{"formula": "kingstonite (Rh3S4)", "sg": "C2/m, no. 12", "case": "neutral vacant Rh site (Va_Rh) (site 2 of 4), 42-atom cell", "xc": "mTASK", "density of states within about 0.4 eV of the Fermi level [states/eV per atom]": 0.320}
{"formula": "Ga3O6Ti", "sg": "R3, no. 146", "xc": "DFT-r2SCAN", "density of states within about 0.4 eV of the Fermi level [states/eV per atom]": 0.267, "spin polarisation near the Fermi level [%]": 98.39, "largest spin moment on one atom [μB]": 0.869, "energy of mixing from Ga2O3 and Ti2O3 in the R-3c structure [meV/atom]": 65.14}
{"formula": "AlB2-type MgB2", "sg": "P6/mmm", "case": "Ta substituting for Mg, 1 in 18", "xc": "DFT-r2SCAN", "density of states within about 0.4 eV of the Fermi level [states/eV per atom]": 0.198}
{"formula": "Gd2GeNi8Si", "sg": "Immm, no. 71", "xc": "DFT-PBEsol", "density of states within about 0.4 eV of the Fermi level [states/eV per atom]": 0.643, "spin polarisation near the Fermi level [%]": 1.89, "shear modulus (Hill average) [GPa]": 73.56, "Young's modulus (Hill average) [GPa]": 192.2, "highest zone-centre vibration of the computed cell [cm⁻¹]": 392.1, "largest spin moment on one atom [μB]": 6.953}
{"formula": "PdAu2Cu4Sn5", "sg": "P3m1", "xc": "HSE12s", "density of states within about 0.4 eV of the Fermi level [states/eV per atom]": 0.335}
{"formula": "L10 FeNi", "xc": "r2SCAN+rVV10", "density of states within about 0.4 eV of the Fermi level [states/eV per atom]": 0.628, "spin polarisation near the Fermi level [%]": -57.09, "largest spin moment on one atom [μB]": 2.956, "lab value": "FeNi (alloy, Fm-3m): ordered moment = 2.6 μB (for Fe, neutron diffuse scattering)"}
{"formula": "Ir2Mo5Ti", "sg": "P-4m2, no. 115", "xc": "DFT-PBEsol", "density of states within about 0.4 eV of the Fermi level [states/eV per atom]": 0.982}
{"formula": "Ir2O8RuW", "sg": "Cmm2, no. 35", "case": "neutral H interstitial defect (H_i), 24-atom cell", "xc": "DFT-PBEsol", "density of states within about 0.4 eV of the Fermi level [states/eV per atom]": 0.457}